Simulation summary

Task: estimate the DD-r2SCANH with spin-orbit coupling result for K₂CuSb in Cmcm.
Answer: smallest vertical gap relative to the band gap E_g, both from DD-r2SCANH 0.19 eV

Q: What does r2SCAN give for KZn4SnAs2 in R-3m?
A: The ΔH_f is -0.26 eV per atom.

Task: estimate the PBEsol result for CsLaO₂ in P6₃/mmc.
Answer: theoretical E_gap 2.86 eV

Q: What does r2SCAN+rVV10 give for CsAgZnTe₂ in I4̄m2?
A: The mass density is 5.97 g/cm³ and the cohesive energy of the solid is 2.80 eV per atom.

Task: estimate the HSE06 result for CsZnPSe₄ in I222.
Answer: theoretical E_gap 2.77 eV

Q: What does r2SCAN give for BaCuZnH in P4/nmm?
A: The mass density is 5.11 g/cm³, the cohesive energy of the solid is 2.69 eV per atom and the total DOS at the Fermi energy is 0.34 per eV per atom.

Task: estimate the r2SCAN+D4 result for AlI₂Cl in Cmc2₁.
Answer: ΔH_f -1.05 eV per atom

Task: estimate the r2SCAN+rVV10 result for ZnBN in P6̄m2.
Answer: ΔH_f -0.83 eV per atom

Task: estimate the r2SCAN result for Bi₂Te in P3̄m1.
Answer: photon-energy span of the hyperbolic band 0.00 eV, C* 5, L* 85, colour coordinate a* -2, CIELAB b* -5 and solar absorption efficiency of a flat surface 39 %

Q: What does PBEsol give for Ti₄NbTc in C2/m?
A: The net spin moment is 0.00 μB per atom.

Q: What does r2SCAN give for LaLuSc₄Ru₂ in Cm?
A: The mass density is 6.32 g/cm³, the cohesive energy of the solid is 4.92 eV per atom and the total DOS at the Fermi energy is 0.82 per eV per atom.

Q: What does r2SCAN give for Mn₂SeS in Pmmn?
A: The max. atomic moment is 4.25 μB, the magnetization is 0.00 T and the magnetic energy difference ΔE = E_other − E_FM (lowest-energy other order) is -199 meV per magnetic atom.

Task: estimate the PBEsol result for YSn₃Sb₄ in Pm3̄m.
Answer: average volume per atom 28.9 Å³ per atom

Q: What does r2SCAN, of the electrons alone, at long wavelengths give for sodium tetrachloroberyllate (Na₂BeCl₄) in Pna2₁?
A: The index of refraction (n) is 1.545 and the birefringence Δn is 0.011.

Task: estimate the r2SCAN result for zinc carbide (ZnC₂) in P3̄m1 (wavelength: 633, thickness: 10).
Answer: C* 20, solar absorption efficiency of a flat surface 52 %, visible light transmittance of a film 10 nm thick 57 %, photon-energy span of the hyperbolic band 1.35 eV and reflectance difference between polarizations at 633 nm 14 points

Q: What does HSE06 give for Na₂HgSiTe₄ in I4̄2m?
A: The average volume per atom is 35.6 Å³ per atom.

Task: estimate the r2SCAN result for PaTaTc₂ in Fm3̄m.
Answer: average volume per atom 17.9 Å³ per atom

Q: What does r2SCAN+rVV10 give for MgIn₂Te₃I₂ in P3m1?
A: The DOS effective mass of electrons m_de is 1.41 mₑ, the m*_e along the lightest axis is 0.40 mₑ, the electron effective mass in the heaviest direction is 2.48 mₑ, the vertical energy gap from the conduction band edge to the next band up is 0.45 eV, the valence-band DOS effective mass is 4.06 mₑ and the hole effective mass in the lightest direction is 0.41 mₑ.

Q: What does vdW-DF-cx give for K4OBr2 in C2/m?
A: The net spin moment is 0.00 μB per atom.

Q: What does r2SCAN give for HoIn3 in Pm-3m?
A: The average volume per atom is 24.2 Å³ per atom.
Measurements on it find a volume of 23.86 Å³/atom (diffraction).

Task: estimate the r2SCAN result for LiZrTe₂ in P3̄m1.
Answer: average volume per atom 25.2 Å³ per atom

Task: estimate the r2SCAN result for Li₇CaGe₂ in R3̄m.
Answer: ΔH_f -0.31 eV per atom

Task: estimate the r2SCAN result for La₂In in P6₃/mmc.
Answer: average volume per atom 33.1 Å³ per atom

Task: estimate the r2SCAN result for elpasolite-type (NH₄)₂NaAlF₆.
Answer: mass density 2.27 g/cm³, ΔE vs. competing phases -4 meV atom⁻¹ and cohesive energy of the solid 3.97 eV per atom

Q: What does r2SCAN, from the optical spectrum give for BaPd₃Te₂ in P321?
A: The Drude plasma frequency is 2.82 eV.

Q: What does an independent-particle absorption spectrum (r2SCAN, shifted to HSE06's gap) give for AcAlO₃ in Pm3̄m?
A: The absorption onset (α = 1 μm⁻¹) is 7.09 eV, the ion-clamped dielectric constant within the independent-particle approximation (IPA) is 3.92, the static birefringence Δn (IPA) is 0.000, the long-wavelength refractive index (IPA) is 1.98, the Δn at 589 nm (for hν < direct E_g) is 0.000 and the refractive index at 589 nm (for photon energies below the direct gap) is 2.00.

Task: estimate the r2SCAN+rVV10 result for PdP4S5 in P42/mnm (remark: without LO-TO splitting).
Answer: maximum zone-center phonon frequency (no LO-TO splitting) 500 1/cm

Task: estimate the PBEsol result for YRhH₄ in Cmcm.
Answer: net spin moment 0.00 μB per atom

Q: What does HSE06 give for barium tellurite (BaTeO₃) in R3m?
A: The net spin moment is 0.00 μB per atom.

Task: estimate the PBEsol result for YSbSe in I4/mmm.
Answer: net spin moment 0.00 μB per atom

Q: What does r2SCAN, averaged at 300 K give for Cd₂ZnTeO₆ in P2₁/c?
A: The average effective mass of holes is 3.94 mₑ.

Task: estimate the Boltzmann equation in PET-MAD, on a structure that the potential relaxed and DFT didn't result for BaGa₂Se₄ in Cccm (temperature: 300).
Answer: isotropic average of the lattice thermal conductivity κ_l at 300 K from MLP-based BTE calculations 2.21 W/mK, largest principal value of the lattice thermal conductivity tensor at 300 K (machine learning interatomic potential, phonon BTE) 3.70 W/mK, κ_L along the lowest-κ direction at 300 K (MLIP, BTE) 1.39 W/mK, ratio of largest to smallest principal lattice thermal conductivity at 300 K from the phonon Boltzmann equation with a machine-learnt potential 2.67, isotropic average of κ_l at 300 K in the absence of isotopic disorder (MLFF-based Boltzmann transport calculation) 2.25 W/mK and MLIP-BTE average phonon linewidth normalized by frequency at 300 K 1.7 %